Computed values

When Ti2Pd3Pt3 in R-3m (1 + 1 superlattice) is calculated with DFT-PBEsol, the volume is 15 Å3/atom.
When MnCo2Sn in Fm-3m, no. 225 is calculated with DFT-r2SCAN, the volume is 13 Å3/atom. In the lab, it shows a volume of 13.57 Å³/atom (diffraction).
When Ni2Au in P-3m1, no. 164 is calculated with SevenNet-l3i5 (machine-learned potential), the G_Hill is 45.79 GPa, the VRH-averaged elastic modulus E is 124.7 GPa, the elastic stiffness coefficient c11 is 246.7 GPa, the elastic stiffness coefficient c12 is 150.9 GPa, the elastic stiffness coefficient c13 is 90.41 GPa and the elastic stiffness coefficient c33 is 211.0 GPa.
We ran SOGGA on Mg2La3Sn in Cmmm, no. 65 and found that its density of states within about 0.4 eV of the Fermi energy is 0.924 states/eV per atom.
When cubic LaAlO3 in Pm-3m is calculated with MACE-MPA-0 (machine-learned potential), the volume is 11 Å3/atom. Experiment gives LaAlO3 (Pm-3m) a volume of 11.08 Å³/atom (diffraction).
We ran HISS on a 2D form of SnHgSe2 (two layers, turned 180°, Se over Sn) and found that its calculated Eg is 0.2 eV.
We ran DFT-r2SCAN on TaCo4Cu in F-43m, no. 216 (remark: doubtful: two programs disagree under PBEsol) and found that its imaginary part of the refractive index at 589 nm is 3.549 and its imaginary part of the refractive index at 193 nm is 2.303.
When ordered HfTaIn0.5Ga0.5 in P2/m, no. 10 (1 + 1 superlattice) is calculated with BEEF-vdW, the calculated Eg is 0.0 eV.
When Pt2Mo-type MoNi2 is calculated with mBEEF, the density of states within about 0.4 eV of the Fermi energy is 0.660 states/eV per atom.
We ran DFT-r2SCAN on ordered PtPdSi0.5Ge0.5 in P4mm, no. 99 (1 + 1 superlattice) and found that its calculated Eg is 0.0 eV.
We ran DFT-r2SCAN on ordered Cr3Sn0.5Ge0.5 in P-6m2, no. 187 (1 + 1 superlattice) and found that its crystallographic density Dx is 7.997 g/cc, its mean nearest-neighbour (NN) spacing is 2.459 angstrom, its unit cell dimension a is 5.340 angstrom, its unit cell dimension c is 4.231 angstrom, its mean bond length at the Ge site for 12-fold coordination is 2.689 angstrom and its mean bond length at the Sn site for 12-fold coordination is 2.704 angstrom.
When Zr8MnNi in C2/m, no. 12 (2 + 2 superlattice) is calculated with DFT-r2SCAN, the crystallographic density Dx is 6.808 g/cc, the mean nearest-neighbour (NN) spacing is 2.729 angstrom, the unit cell dimension a is 11.09 angstrom, the b-axis lattice constant is 3.249 angstrom, the unit cell dimension c is 22.85 angstrom and the ∠(a, c) of the conventional cell is 90.57 °.
When C15 TaV2 in Fd-3m, no. 227 is calculated with vdW-DF2, the formation enthalpy is -0.1 eV/atom.
We ran DFT-PBEsol on Rh2CoPt3 in Cmmm, no. 65 and found that its net magnetic moment μ is 0.6 μB per atom.
When TiZnGa in P63/mmc, no. 194 is calculated with PBEsol+DMFT, the largest local d moment surviving at long times in the paramagnet is 0.148 Bohr magnetons, the largest instantaneous d-shell magnetic moment is 1.697 Bohr magnetons and the quasiparticle mass enhancement 1/Z is 1.202.
When Ba2Cd in I4/mmm, no. 139 is calculated with PET-OMAD-S (machine-learned potential), the volume is 44 Å3/atom. When it is measured, the volume is 46.23 Å³/atom (diffraction).
When Li2Cd2Ag in P4/m, no. 83 (1 + 1 superlattice) is calculated with MS-PBEl, the formation enthalpy is -0.2 eV/atom.
We ran WC on NbFe2Pt in P4/mmm and found that its density of states within about 0.4 eV of the Fermi energy is 0.891 states/eV per atom, its spin polarisation in the vicinity of the Fermi level is -47.23 % and its maximum local spin moment is 1.633 Bohr magnetons.
When ordered Mg0.5Cd0.5Te0.5Se0.5 in P4mm, no. 99 (2 + 2 superlattice) is calculated with PET-OMAD-S (machine-learned potential), the formation enthalpy is -0.7 eV/atom.
We ran DFT-PBEsol on BaCaZn2Bi2H2 in Pm (1 + 1 superlattice) and found that its volume is 22 Å3/atom.
When ordered TaMo1.5W1.5 in Pmmn, no. 59 (2 + 2 superlattice) is calculated with PET-OMAD-S (machine-learned potential), the volume is 16 Å3/atom.
When Ga3P2As in I-4m2, no. 119 is calculated with DFT-HSE06, the volume is 21 Å3/atom.
We ran PET-OMAD-S (machine-learned potential) on MgAlGaSe4 in P2, no. 3 (2 + 2 superlattice) and found that its G_Hill is 19.72 GPa, its VRH-averaged elastic modulus E is 50.89 GPa, its Poisson's ratio from the Hill-averaged bulk and shear moduli is 0.290, its polycrystalline longitudinal sound velocity is 3.994 km/s, its polycrystalline transverse sound velocity is 2.172 km/s and its θD^el is 247.4 K.
We ran DFT-PBEsol on AgCu2I4 in P-42m and found that its formation enthalpy is -0.3 eV/atom.
When LuKF4 in P4/mmm, no. 123 is calculated with DFT-r2SCAN, the volume is 15 Å3/atom.
When TlRbLi2Te2 in P4mm is calculated with DFT-r2SCAN, the CBM effective mass is 0.40 m_0.
We ran DFT-r2SCAN on SrPbH2O2ClBr in P3m1, no. 156 (2 + 2 superlattice) and found that its strong-absorption onset (α = 10 μm⁻¹) is 4.354 eV, its optical reflectance for 589 nm light is 10.92 %, its refractive index at 589 nm is 1.987, its imaginary part of the refractive index at 589 nm is 0.000, its refractive index at 193 nm is 2.009 and its imaginary part of the refractive index at 193 nm is 0.868.
We ran DFT-r2SCAN on NiPtZn6 in P4/nmm, no. 129 (2 + 2 superlattice) and found that its formation enthalpy is -0.3 eV/atom.
We ran WC on ordered TiMg0.5Zn0.5Ga in P-6m2, no. 187 (1 + 1 superlattice) and found that its density of states within about 0.4 eV of the Fermi energy is 0.586 states/eV per atom.
We ran PET-OMAD-S (machine-learned potential) on Pt2Cu3Au3 in P2/m, no. 10 (1 + 1 superlattice) and found that its volume is 14 Å3/atom.
We ran r²SCAN+D3(BJ) on La2AuZnSi2 in P-6m2, no. 187 (remark: doubtful: it includes the strain energy of another functional's geometry) and found that its formation enthalpy is -0.8 eV/atom.
When CaMgLa2Ga8 in P-4m2, no. 115 (2 + 2 superlattice) is calculated with HSE12, the calculated Eg is 0.0 eV.